First-principles data

C1 Pb2 Si5 (space group Cmm2)
functional: LAK
average volume per atom: 22.3 Å³/atom

F6 Mn1 Pt1 (space group R3̄), uniaxial strain ε = +3% along [112̄0]
functional: r²SCAN
ω_max(Γ) of the simulation cell: 586.9 cm-1
maximum local spin moment: 4.243 μB
elastic strain energy: 0.897 meV/atom
σ (uniaxial, tension positive): 0.712 GPa

Ba1 Cu2 O2 (space group I4₁/amd), +6.75% shear, axes [001] and [100]
functional: r²SCAN
elastic strain energy: 4.412 meV/atom
shear stress: 1.291 GPa

Cd1 I1 O2 Sb1 (space group P2₁/m)
functional: HSE
computed band gap: 2.28 eV

antiperovskite Ca₃SnO
functional: PET-OMAD-S (machine-learned potential)
remark: without LO-TO splitting
maximum zone-center phonon frequency (no LO-TO splitting): 289 cm-1

InTe (space group Fm-3m)
functional: LDA
average volume per atom: 28.5 Å³/atom
measured: volume = 29.22 Å³/atom (diffraction)

InGa4P2Sb3 (space group I-4m2)
functional: GGA-PBEsol
average volume per atom: 26.1 Å³/atom

O6 Ti1 Zn2 Zr1 (space group R3)
functional: rigid-ion Morse (force field)
remark: without LO-TO splitting
maximum zone-center phonon frequency (no LO-TO splitting): 844 cm-1

Ba1 O3 Ta1 (space group Pm3̄m)
functional: r²SCAN
bulk modulus K: 196 GPa

Bi1 La1 Na2 S1 Te3 (space group Pm)
functional: LDA
average volume per atom: 29.5 Å³/atom

As1 Ga4 In3 P6 (space group R3m), (0001) plane strained biaxially by -3%
functional: GFN1-xTB (tight binding)
average volume per atom: 22.9 Å³/atom

Cu4Zn2Si2SeS7 (space group Pm)
functional: PET-OMAD-S (machine-learned potential)
formation enthalpy: -0.56 eV/atom

Ti4ZrN4 (space group I4/m)
functional: GGA-PBEsol
lowest Γ-point phonon frequency excluding acoustic modes (imaginary reported as negative): 189.9 cm-1

HfZrAu2 (space group P4mm)
functional: r²SCAN
density of electronic states g(E) within roughly 0.2 eV on either side of the Fermi level: 0.488 states/eV per atom
mean Fermi velocity ⟨vF⟩: 4.816 10⁵ m/s

Au2 V3 Zr3 (space group R32)
functional: PET-OMat-S (machine-learned potential)
shear modulus (VRH average): 54.03 GPa
modulus of elasticity (Hill average): 141.4 GPa
ω_max(Γ) of the simulation cell: 269.7 cm-1
mixing energy relative to V₃Au and Zr₃Au in the Pm3̄n structure: 65.61 meV/atom
ν_VRH: 0.309
polycrystalline longitudinal sound velocity: 4.544 km s⁻¹

Ba4 O5 Sr1 (space group I4/m), +1.12% shear, axes [110] and [001]
functional: GGA-PBEsol
elastic strain energy: 0.285 meV/atom
shear stress: 0.411 GPa